[r2SCAN+D3(BJ)-ATM] CuSc4YS8 (space group R3m), P replacing S (next to 1 Cu and 3 Sc), site fraction 1/16: calculated widest gap near the Fermi level = 1.025 eV, calculated gap between filled and empty levels = 0.000 eV
[r2SCAN+D3(BJ)-ATM] trirutile VTa2O6, Te replacing Ta, Te doping level: 12.5% (remark: not the ground state): calculated widest gap near the Fermi level = 0.397 eV, calculated gap between filled and empty levels = 0.000 eV
[BEEF-vdW] InBiAg2S4 (space group Pmn2_1): calculated widest gap near the Fermi level = 1.266 eV, calculated gap between filled and empty levels = 1.266 eV
[HSEsol] zirconium trisulphide (space group P2_1/m), Mn replacing S (site 1 of 3), site fraction 1/24: calculated widest gap near the Fermi level = 0.434 eV, calculated gap between filled and empty levels = 0.000 eV, largest spin moment on one atom = 4.369 μB [observed: undoped ZrS3 (ZrSe3 type, P21/m): optical gap = 2.2 eV (optical absorption)]
[HSE] In3BN4 (space group P63mc), C substituting for N (site 1 of 2), 1 in 16: calculated widest gap near the Fermi level = 0.398 eV, calculated gap between filled and empty levels = 0.000 eV
[HSE] Li2GeZrSe4 (space group P2/m): calculated widest gap near the Fermi level = 0.393 eV, calculated gap between filled and empty levels = 0.393 eV
[HSE] tricalcium uranate (space group R-3), Cu replacing Ca, site fraction 1/12 (remark: doubtful): calculated widest gap near the Fermi level = 3.472 eV
[HISS] wolframite-type NiMoO4 (space group P2/c), Hf substituting for Mo, 1 in 4 (remark: not the ground state; doubtful): calculated widest gap near the Fermi level = 1.138 eV [observed: undoped NiMoO4 (P2/c): band gap = 1.7 eV (polycrystal, 295 K, optical reflectance edge)]
[DD-RSH-CAM] SnAg2MgSe4 (space group I-42m): calculated widest gap near the Fermi level = 1.312 eV, calculated gap between filled and empty levels = 1.312 eV
[SOGGA11-X] Bi2Ca2RbCs (space group P4mm), neutral vacant Cs site, supercell of 24 atoms (remark: doubtful: the result may have an error that comes from the set-up or the analysis): calculated widest gap near the Fermi level = 1.326 eV
[DSH] thortveitite-type scandium digermanate (space group C2/m), Ga replacing Ge, site fraction 1/6: calculated widest gap near the Fermi level = 4.510 eV, calculated gap between filled and empty levels = 1.903 eV, net spin moment of the cell = 1 μB, largest spin moment on one atom = 0.770 μB
[HSE] LaKSiS4 (space group P2_1), neutral antisite K on the La sublattice, supercell of 28 atoms (remark: doubtful: the moment doesn't fit the electron count, so bands are partly filled on this k-mesh): calculated widest gap near the Fermi level = 3.516 eV, calculated gap between filled and empty levels = 0.000 eV, net spin moment of the cell = 1 μB, largest spin moment on one atom = 0.270 μB
[DD-RSH-CAM] CdAg2GeS4 (space group I-42m), Mn replacing Ag, site fraction 1/8 (remark: doubtful: the moment doesn't fit the electron count, so bands are partly filled on this k-mesh): calculated widest gap near the Fermi level = 1.547 eV, calculated gap between filled and empty levels = 0.000 eV, net spin moment of the cell = 4.5 μB, largest spin moment on one atom = 4.595 μB [observed: undoped CdAg2GeS4 (Pna21): band gap = 2.32 eV (UV/vis/NIR diffuse reflectance)]
[TASK] chalcopyrite ZnSiAs2 (space group I-42d): calculated widest gap near the Fermi level = 1.942 eV, calculated gap between filled and empty levels = 1.942 eV [observed: band gap = 1.7 eV (chalcopyrite, 298 K)]
[HISS] magnesium orthovanadate (space group Cmce), Na replacing Mg (site 2 of 2), site fraction 1/6: calculated widest gap near the Fermi level = 4.492 eV, calculated gap between filled and empty levels = 0.106 eV, net spin moment of the cell = 1 μB, largest spin moment on one atom = 0.356 μB [observed: undoped Mg3V2O8 (Cmce): optical gap = 3.85 eV (fundamental absorption boundary, optical absorption)]
[HSE] NiFr2O2 (space group I4/mmm): calculated widest gap near the Fermi level = 3.896 eV, calculated gap between filled and empty levels = 3.896 eV, largest spin moment on one atom = 1.410 μB
[BEEF-vdW] Cr2TiO4 (space group C2/c), neutral Ti vacancy, 28-atom cell: calculated widest gap near the Fermi level = 0.555 eV, calculated gap between filled and empty levels = 0.555 eV
[DD-RSH-CAM] FeLa2NaO6 (space group R-3), Mn replacing Fe, site fraction 1/4 (remark: doubtful): calculated widest gap near the Fermi level = 1.802 eV
[HSE] Cd2MgSeTe2 (space group C2), P replacing Se, site fraction 1/4: calculated widest gap near the Fermi level = 1.283 eV, calculated gap between filled and empty levels = 0.000 eV
[HSEsol] gamma-gallium monoselenide, Ta replacing Se (site 1 of 2), Ta doping level: 7.14% (remark: doubtful): calculated widest gap near the Fermi level = 0.479 eV [observed: undoped GaSe (R3m): band gap = 2.1 eV (Photoluminescence)]
[r2SCAN+rVV10] tungstia (space group P-42_1m), Au replacing W, site fraction 1/8 (remark: doubtful): calculated widest gap near the Fermi level = 0.534 eV [observed: undoped WO3 (P21/c): band gap = 2.7 eV (indirect)]
[r2SCANh] BiLaO4 (space group P2_1/c) (remark: doubtful): calculated widest gap near the Fermi level = 2.188 eV
[HSE] SnFrTe3 (space group P-1), Pb replacing Sn, site fraction 1/6: calculated widest gap near the Fermi level = 1.330 eV, calculated gap between filled and empty levels = 1.330 eV
[r2SCAN+rVV10] Na4MoN2O2 (space group P-1), neutral Mo vacancy, 36-atom cell: calculated widest gap near the Fermi level = 1.809 eV, calculated gap between filled and empty levels = 1.809 eV
[RS-DDH+SOC] Sr2CdTeO6 (space group C2/m), neutral O vacancy (4-fold site), 30-atom cell: calculated widest gap near the Fermi level = 3.465 eV, calculated gap between filled and empty levels = 3.465 eV [observed: undoped Sr2CdTeO6 (P21/c): band gap = 3.8 eV (powder, diffuse reflectance)]
[PBE0-1/3] AlCsTe2 (space group C2/c), P replacing Te, site fraction 1/24 (remark: doubtful): calculated widest gap near the Fermi level = 2.542 eV
[rSCAN] Sn2Hf2S7Se (space group P3m1), In replacing Sn (next to 6 S), site fraction 1/6 (remark: doubtful: the moment doesn't fit the electron count, so bands are partly filled on this k-mesh): calculated widest gap near the Fermi level = 1.076 eV, calculated gap between filled and empty levels = 0.000 eV
[HSE] InScN2 (space group R3m), Si replacing N (site 1 of 8), site fraction 1/24 (remark: doubtful: a hybrid seldom loses a moment, so this one has probably kept a false state from its start): calculated widest gap near the Fermi level = 0.537 eV, calculated gap between filled and empty levels = 0.000 eV, net spin moment of the cell = 0.000 μB, largest spin moment on one atom = 0.000 μB
[HSE06+D3(BJ)] Ga4Al4Se7S (space group P3m1): calculated widest gap near the Fermi level = 1.782 eV, calculated gap between filled and empty levels = 1.782 eV
[HSE] AgCu2PS4 (space group I-42m), Mn substituting for Cu, 1 in 8: calculated widest gap near the Fermi level = 1.654 eV, calculated gap between filled and empty levels = 0.524 eV, net spin moment of the cell = 4 μB, largest spin moment on one atom = 3.902 μB
[DD-r2SCANH] chalcopyrite copper thiogallate (space group I-42d), Pt replacing Ga, site fraction 1/8 (remark: doubtful: the run may have ended in a false, metastable or unconverged electronic or spin state): calculated widest gap near the Fermi level = 1.078 eV, calculated gap between filled and empty levels = 0.000 eV, net spin moment of the cell = 1 μB, largest spin moment on one atom = 0.389 μB [observed: undoped CuGaS2 (I-42d): band gap = 2.5 eV (10 K, free-exciton photoluminescence)]
[DD-RSH-CAM] ZnSrB2O5 (space group C2), neutral B interstitial, supercell of 27 atoms (remark: doubtful): calculated widest gap near the Fermi level = 3.547 eV